When PdRh3Ni4As2P2 (Pmm2) is calculated with DFT-HSE06, the electronic DOS in a window of about ±0.4 eV centered on the Fermi energy is 0.272 states/eV per atom.
We ran HISS on InPd4BiSb2 (P1) and found that its electronic DOS in a window of about ±0.4 eV centered on the Fermi energy is 0.315 states/eV per atom.
We ran DFT-PBEsol on UNi2B2C (I4/mmm) (+1.5% uniaxial strain along [110]) and found that its electronic DOS in a window of about ±0.4 eV centered on the Fermi energy is 1.012 states/eV per atom, its largest local magnetic moment (spin contribution) is 1.051 μB, its strain energy E_s is 2.676 meV per atom and its uniaxial normal stress (compression negative) is 5.132 GPa.
We ran DFT-r2SCAN on Cu6S5Se (R3m) and found that its electronic DOS in a window of about ±0.4 eV centered on the Fermi energy is 0.775 states/eV per atom.
We ran revTPSS on TiHf2NbO8 (Cm) (+2.4% uniaxial deformation along [001]) (remark: doubtful: the average over energy may be far from the value at the Fermi level itself, and can even change the other way) and found that its electronic DOS in a window of about ±0.4 eV centered on the Fermi energy is 0.508 states/eV per atom.
When WMnFeGa (P4_222) (pressure: 15 GPa) is calculated with DFT (LDA), the electronic DOS in a window of about ±0.4 eV centered on the Fermi energy is 0.564 states/eV per atom.
When HfZr2VSe8 (P2/m) is calculated with DFT (LDA), the electronic DOS in a window of about ±0.4 eV centered on the Fermi energy is 0.395 states/eV per atom, the spin polarization P close to the Fermi level is 52.57 % and the largest local magnetic moment (spin contribution) is 1.133 μB.
We ran DFT-r2SCAN on neptunium disilicide (C2/c) (+4.5% (001) biaxial strain) and found that its electronic DOS in a window of about ±0.4 eV centered on the Fermi energy is 0.857 states/eV per atom and its largest local magnetic moment (spin contribution) is 3.797 μB.
When PtNi (R-3m) (spins alternating (11-20) planes) is calculated with BEEF-vdW, the electronic DOS in a window of about ±0.4 eV centered on the Fermi energy is 1.789 states/eV per atom and the largest local magnetic moment (spin contribution) is 0.458 μB. Measurements on Ni0.5Pt0.5 (alloy, Fm-3m) find an ordered moment of 0.28 μB (for Ni, magnetic diffuse neutron scattering).
We ran WC on HfTa2TiO8 (P2/m) and found that its electronic DOS in a window of about ±0.4 eV centered on the Fermi energy is 0.422 states/eV per atom, its spin polarization P close to the Fermi level is 39.40 % and its largest local magnetic moment (spin contribution) is 0.695 μB.
When V10CuAu (C2/m) is calculated with DFT-PBEsol, the electronic DOS in a window of about ±0.4 eV centered on the Fermi energy is 1.075 states/eV per atom.
When Ni2AuCuIn8 (P422) (sheared by +2.25% between the [001] and [110] axes) is calculated with vdW-DF3-opt2, the electronic DOS in a window of about ±0.4 eV centered on the Fermi energy is 0.427 states/eV per atom.